CrNa$_{2}$PN$_{4}$ in I$\bar{4}$, No. 82 by r2SCAN meta-GGA => μ_Cr 0.89 μ_B, μ_N -0.03 μ_B
La$_{5}$Si$_{2}$Bi in I4/mcm, No. 140 by r2SCAN meta-GGA => μ_Bi -0.03 μ_B
Pu$_{3}$MnNa$_{3}$S$_{8}$ in R$\bar{3}$m, No. 166 by r2SCAN meta-GGA => μ_Mn 3.94 μ_B, μ_Pu 4.52 μ_B
CuMgCa$_{2}$Ba in P4/mmm, No. 123 by r2SCAN meta-GGA => μ_Ba 0.14 μ_B
PtBa$_{3}$LiO$_{6}$ in R$\bar{3}$c, No. 167 by r2SCAN meta-GGA => μ_Pt 0.32 μ_B, μ_O 0.09 μ_B
Pa$_{3}$ThO$_{8}$ in R$\bar{3}$m, No. 166 by r2SCAN meta-GGA => μ_Th 0.03 μ_B
C$_{10}$H$_{14}$CuN$_{4}$O$_{12}$ in P$\bar{1}$, No. 2 by r²SCAN+rVV10 => μ_Cu 0.69 μ_B
MoV$_{4}$Hf in F$\bar{4}$3m, No. 216 by r2SCAN meta-GGA => μ_V 0.06 μ_B, μ_Mo -0.03 μ_B
NiCrAs in Pnma, No. 62 by r2SCAN meta-GGA => μ_Cr 3.12 μ_B, μ_Ni -0.14 μ_B, μ_As -0.13 μ_B [measured: NiCrAs (P-62m): ordered moment = 1.25 μB (powder, for Cr, neutron diffraction), ordered moment = 0.15 μB (powder, for Ni, neutron diffraction)]
Mn$_{15}$NiO$_{32}$ in R$\bar{3}$m, No. 166 by r²SCAN+U => μ_Ni 0.19 μ_B
Mn$_{4}$La$_{3}$SrO$_{12}$ in Im$\bar{3}$m, No. 229 by r²SCAN+U => μ_Mn 3.28 μ_B
BaRhP$_{2}$O$_{8}$ in C2/m, No. 12 by r2SCAN meta-GGA => μ_Rh 0.43 μ_B
TiTl$_{2}$KBr$_{6}$ in P$\bar{1}$, No. 2 by r²SCAN+U+rVV10 => μ_Ti 0.88 μ_B
Pt$_{2}$Pd$_{8}$Ni in C2/m, No. 12 by r2SCAN meta-GGA => μ_Ni 1.29 μ_B, μ_Pt 0.33 μ_B
Bi$_{3}$EuO$_{4}$Br$_{4}$ in P4mm, No. 99 by r²SCAN+rVV10 => μ_Eu 6.04 μ_B
CsPuSeF2 in Cmcm by r²SCAN+rVV10 => μ_Pu 4.20 μ_B, μ_Se -0.08 μ_B
MgNiPuO6 in #15 by r²SCAN+U => μ_Ni 0.97 μ_B, μ_Pu -1.11 μ_B
NiTlRbCl$_{6}$ in P312, No. 149 by r²SCAN+U+rVV10 => μ_Ni 1.69 μ_B, μ_Cl 0.04 μ_B
EuPdTeO6 in P312 by r2SCAN meta-GGA => μ_Eu 6.29 μ_B, μ_Pd 0.35 μ_B
Ga$_{2}$Ca$_{6}$NF in Fm$\bar{3}$m, No. 225 by r2SCAN meta-GGA => μ_Ga 0.13 μ_B
Ga$_{2}$CrMo$_{3}$C$_{2}$ in P3m1, No. 156 by r2SCAN meta-GGA => μ_Cr 2.13 μ_B
Ga$_{3}$Sc$_{5}$Y in P6$_{3}$/mcm, No. 193 by r2SCAN meta-GGA => μ_Y 0.25 μ_B, μ_Ga -0.05 μ_B
OsKSbO$_{6}$ in Imma, No. 74 by r2SCAN meta-GGA => μ_Os 0.85 μ_B
La2NiPtN in P4/mmm by r2SCAN meta-GGA => μ_Ni 0.36 μ_B, μ_N 0.12 μ_B
PaCs$_{2}$Br$_{5}$Cl in I4mm, No. 107 by r²SCAN+rVV10 => μ_Pa 0.93 μ_B
Cs3Tl3CrBr8 in C2/m by r²SCAN+U+rVV10 => μ_Cr 3.62 μ_B
BaSr2MnBr8 in P2/m by r²SCAN+U+rVV10 => μ_Mn 4.58 μ_B
Nb$_{2}$TiHf in F$\bar{4}$3m, No. 216 by r2SCAN meta-GGA => μ_Hf 0.22 μ_B, μ_Ti 1.12 μ_B
MnGeSe$_{3}$ in P2$_{1}$/m, No. 11 by r²SCAN+rVV10 => μ_Mn 3.64 μ_B, μ_Ge -0.03 μ_B
MnAg$_{3}$S$_{4}$ in I$\bar{4}$2m, No. 121 by r2SCAN meta-GGA => μ_Mn 2.50 μ_B, μ_S -0.10 μ_B
PuUCa$_{2}$N$_{4}$ in P2/m, No. 10 by r2SCAN meta-GGA => μ_U 1.08 μ_B, μ_Pu 4.18 μ_B
C$_{28}$H$_{26}$FeN$_{4}$O$_{18}$ in P$\bar{1}$, No. 2 by r²SCAN+rVV10 => μ_Fe 3.78 μ_B